Computed values

- Ba2AgSb (Fm-3m): TPSS cell volume per atom 36.3 Å³ per atom
- AuAg (#166), starting from the R3̄m structure: PET-OMAD-S (machine-learned potential) cell volume per atom 16.8 Å³ per atom
- BaCO₃ (#160): DFT (PBEsol) cell volume per atom 14.9 Å³ per atom [measured: BaCO3 (Pnma): volume 15.19 Å³/atom (diffraction)]
- ScAl₃N₄ (#156), at 8 gigapascals: PET-OMAD-S (machine-learned potential) cell volume per atom 10.9 Å³ per atom